Simulation summary

| Formula | Symmetry | System | Theory | Result | measured |
|---|---|---|---|---|---|
| monoclinic AlAsGa3P3 | Pm, no. 6 | - | HISS | calculated E_g^dir 2.395 eV | - |
| rhombohedral cesium germanium chloride | - | - | HSE06 | calculated E_g^dir 3.076 eV | - |
| Bi2InSbTe6 | Cm | - | B3LYP | calculated E_g^dir 1.221 eV | - |
| triclinic AlBrI2 | P-1, no. 2 | - | DD-r2SCANH | calculated E_g^dir 5.840 eV | - |
| rhombohedral AlInP2 | R3m, no. 160 | ε_biax = +2% in the (11-20) plane | r2SCAN | calculated E_g^dir 1.561 eV | In0.5Al0.5P (zincblende random alloy, F-43m): smallest direct gap = 2.6 eV (film, low-temperature optical absorption) |
| ScAl4N5 | I-4m2 | -0.75% uniaxial strain along [100] | HSE06 | calculated E_g^dir 3.796 eV | Sc0.20Al0.80N (wurtzite, P63mc): band gap = 5.4 eV (film, optical absorption) |
| orthorhombic AlAs2B | Pmm2, no. 25 | ε_biax = -1.5% in the (001) plane | HSE06 | calculated E_g^dir 0.785 eV; elastic strain energy 4.945 meV per atom; mean in-plane stress σ_∥ (positive = tensile) -2.991 GPa | - |
| monoclinic gold monosulfide (AuS) | C2/m, no. 12 | ε_biax = -0.75% in the (100) plane | B3PW91 | calculated E_g^dir 2.701 eV | - |